Simulation summary

crystal & space group & case & method & remark & result & experiment \\
\hline
ordered Hf0.5Ti1.5P & I4mm & - & r2SCAN & - & unit cell dimension a 3.622 Å; unit-cell parameter c 14.07 Å; mass density 6.907 g cm⁻³; mean nearest-neighbour (NN) spacing 2.597 Å; minimum interatomic distance 2.561 Å & - \\
monoclinic gadolinium oxide & C2/m & - & HSE06 & - & calculated largest energy gap near the Fermi level 5.099 eV; calculated HOMO-LUMO gap 5.099 eV; largest on-site spin moment 6.857 μB & optical gap = 5.1 eV (roughly, at an unstated temperature, by electron energy-loss spectroscopy, on a thinned polycrystal) \\
ordered Mg0.5Hg0.5I & P6_3/mmc & chlorine at the iodine position (Cl(I)), with 6.25% chlorine & HSE06 & doubtful: the cells may differ in a second way, such as a distortion that only some of them made, so their differences needn't come from the stated change & unit-cell parameter c 24.57 Å; relative change in mean atomic volume -1.884 % & - \\
LaYPS & R3m & (11-20) surface, 4.0 Å film & HSE06 & doubtful & electronic DOS in a window of about ±0.2 eV centered on the Fermi energy 0.505 states/eV per atom & - \\
TiTaCN & R3m & oxygen at the carbon position (O(C)), 1 of 7 replaced & LAK & doubtful: it includes the strain energy of another functional's geometry & energy of substitution -2.26 eV & - \\
NbVI6 & P-31m & - & HISS & - & largest on-site spin moment 2.728 μB & - \\
TiVAl2 & I4/mmm & - & PBEsol & without LO-TO splitting & highest phonon wavenumber at q = 0 (without LO–TO splitting) 340 1/cm & - \\
Cs2AgCuBr6 & I4/mmm & (100) surface, 14.8 Å film & PBEsol & - & surface energy per unit area 0.16 J/m^2 & - \\